DFT results

Compound, Space group, Case, Functional, Remark, Result, experimental value
tetragonal Sc4ZrZn5, P4/mmm, -, PET-OMAD-S (machine-learned potential), -, lowest optical phonon frequency at Γ (imaginary shown as negative) 65.91 cm^-1, -
orthorhombic Ge3Si2, Imma, -, DFT-PBEsol, -, atomic volume 22 Å3/atom, -
orthorhombic TiIrCoCu, Pmmm, -, MACE-MPA-0 (machine-learned potential), -, lowest optical phonon frequency at Γ (imaginary shown as negative) 131.0 cm^-1, -
rhombohedral Co3Al2, R-3m, -1.6% uniaxial strain along [0001], DFT-r2SCAN, -, net magnetic moment μ 0.7 μ_B/atom, -
monoclinic HgZn4SeTe4, Cm, -, Stillinger-Weber (force field), -, Hill shear modulus 21.82 GPa; Young's modulus (Voigt–Reuss–Hill average) 58.07 GPa; ν_VRH 0.331; polycrystalline longitudinal sound velocity 3.726 km s⁻¹; polycrystalline shear wave velocity 1.875 km s⁻¹; Debye temperature from elastic constants 205.8 K, -
orthorhombic Sc3HfN4, Cmmm, -, optB88-vdW, doubtful: it includes the strain energy of another functional's geometry, formation energy -2.2 eV atom⁻¹, -
monoclinic AsOFCl2, P21/c, at 2 GPa, HSE06+D3, -, atomic volume 21 Å3/atom, -
rhombohedral AgZn5Ga4, R-3m, -, DFT-r2SCAN, -, formation energy 0.1 eV atom⁻¹, -
tetragonal TaV2W2Si10, I4/mmm, -, DFT-r2SCAN, -, lattice parameter a 3.188 Å; lattice constant c 39.30 Å; density 7.747 g/cm³; average nearest-neighbour interatomic distance 2.552 Å, -
tetragonal WRuNi2, I4/mmm, -, PET-OMat-S (machine-learned potential), -, Hill shear modulus 115.4 GPa; Young's modulus (Voigt–Reuss–Hill average) 300.6 GPa; elastic stiffness c11 363.7 GPa; elastic stiffness c12 238.9 GPa; elastic stiffness c13 179.8 GPa; elastic stiffness c33 358.5 GPa, -
CrPt4, I4/m, -, MACE-MPA-0 (machine-learned potential), not the ground state, atomic volume 15 Å3/atom, -
CoPt, P4/nmm, -, DFT (LDA), -, elastic stiffness c12 143.5 GPa; elastic stiffness c13 212.3 GPa; elastic stiffness c33 364.1 GPa; elastic stiffness c44 138.4 GPa; maximum site-projected spin moment 1.761 Bohr magnetons; atomic orbital magnetic moment (most magnetic element) 0.054 Bohr magnetons, "CoPt (P4/mmm): ordered moment 1.7 μB (powder, for Co, neutron diffraction)"